First-principles data

Within DFT (LDA), tetragonal CePd2Ge2 in I4/mmm, No. 139 (at a pressure of 8 GPa) is found to have a volume of 17 A^3/atom. In the lab, unstrained Ni (Fm-3m) shows an ordered moment of 0.6 μB (for Ni, reduced to saturation at 0 K). cubic nickel in Fm-3m, No. 225 (ε_biax = -0.5% in the (111) plane) was studied in DFT-PBEsol, where its average DOS within approximately ±0.2 eV of the Fermi level equals 1.634 states/eV per atom, its average Fermi velocity equals 2.858 10⁵ m/s, its spin polarization around the Fermi energy equals -79.29 %, its highest spin magnetic moment among all atomic sites equals 0.615 μ_B, its strain energy equals 0.844 meV per atom and its mean in-plane stress σ∥ (positive = tensile) equals -2.487 GPa. Within DFT-PBEsol, monoclinic SnSiO4 in P2_1, No. 4 (shear strain of +3.6% between the [100] and [010] directions) is found to have an average nearest-neighbour interatomic distance of 1.745 Å, a shortest Sn–neighbor distance in the first coordination shell of 1.937 Å and a maximum first-shell bond length around tin of 2.183 Å. hexagonal WHfSe2Te2 in P-6m2, No. 187 was studied in r2SCAN+rVV10, where its calculated bandgap equals 0.0 eV.